Computed values

MS2 run on ZnSb2O4 in P42/mbc, Pb substituting for Sb, 1 in 8 finished: calculated widest gap in the density of states around EF = 2.041 eV, calculated electronic gap between occupied and empty levels = 0.000 eV
GGA-PBE run on AlN in F-43m, P substituting for N, 1 in 27 finished: calculated widest gap in the density of states around EF = 2.252 eV, calculated electronic gap between occupied and empty levels = 2.252 eV; vs lab value: undoped AlN (zincblende, F-43m): band gap = 5.34 eV
SCAN run on TiSiC2 in P63mc, #186, Nb(Ti) center, on 1 of 8 sublattice sites finished: calculated widest gap in the density of states around EF = 1.386 eV, calculated electronic gap between occupied and empty levels = 0.000 eV
r²SCAN run on InAl2N3 in Cm, #8, S(N) center (site 2 of 6), on 1 of 18 sublattice sites finished: calculated widest gap in the density of states around EF = 1.883 eV, calculated electronic gap between occupied and empty levels = 0.000 eV
mBJ run on Pb2SSe in R-3m, #166 finished: calculated widest gap in the density of states around EF = 0.901 eV, calculated electronic gap between occupied and empty levels = 0.901 eV; vs lab value: PbS0.5Se0.5 (alloy, Fm-3m): band gap = 0.33 eV (300 K)
PBE0 run on AuBr in P42/ncm, #138, Cd(Au) center, doped with 12.5% cadmium and biaxially strained by +1.2% in the (001) plane finished: calculated widest gap in the density of states around EF = 0.294 eV, calculated electronic gap between occupied and empty levels = 0.000 eV
PBE+D3 run on KZnAs in P63/mmc finished: calculated widest gap in the density of states around EF = 0.481 eV, calculated electronic gap between occupied and empty levels = 0.481 eV
SCAN run on In3P2As in Pmm2, #25 finished: calculated widest gap in the density of states around EF = 0.522 eV, calculated electronic gap between occupied and empty levels = 0.522 eV
LDA run on NaLiSiH6 in F-43m, #216 finished: calculated widest gap in the density of states around EF = 1.206 eV, calculated electronic gap between occupied and empty levels = 1.206 eV
HSE06@PBE run on Mg3Cd3S5Se in P3m1, #156 finished: calculated widest gap in the density of states around EF = 2.535 eV, calculated electronic gap between occupied and empty levels = 2.535 eV
LDA run on SiGe5N8 in Pm, #6, Sb(Ge) center (site 2 of 5), 20% Sb substitution (remark: doubtful: the moment doesn't fit the electron count, so bands are partly filled on this k-mesh) finished: calculated widest gap in the density of states around EF = 0.570 eV, calculated electronic gap between occupied and empty levels = 0.000 eV
HSEsol run on SnGe2SiO8 in Cmm2, #35, v(Ge)⁰ center (site 1 of 2), periodic cell with 24 atoms finished: calculated widest gap in the density of states around EF = 1.959 eV, calculated electronic gap between occupied and empty levels = 0.171 eV, total spin moment ms of the cell = 4 μB, largest local spin magnetic moment μ_spin = 0.724 μB
GGA-PBEsol run on CdHfO3 in Cm, #8, v(Hf)⁰ center (7-fold site), periodic cell with 30 atoms (remark: doubtful: the moment doesn't fit the electron count, so bands are partly filled on this k-mesh) finished: calculated widest gap in the density of states around EF = 2.183 eV, calculated electronic gap between occupied and empty levels = 0.000 eV
GGA-PBEsol run on Cu3In2AlO6 in C2/m, neutral Al-on-Cu antisite (4-fold site), 36-atom cell finished: calculated widest gap in the density of states around EF = 0.455 eV, calculated electronic gap between occupied and empty levels = 0.027 eV
HSE06 run on Rb5CuSe3 in P31m, #157 finished: calculated widest gap in the density of states around EF = 1.415 eV, calculated electronic gap between occupied and empty levels = 1.415 eV
TASK run on TiGeO4 in Cmmm, #65 finished: calculated widest gap in the density of states around EF = 2.114 eV, calculated electronic gap between occupied and empty levels = 2.114 eV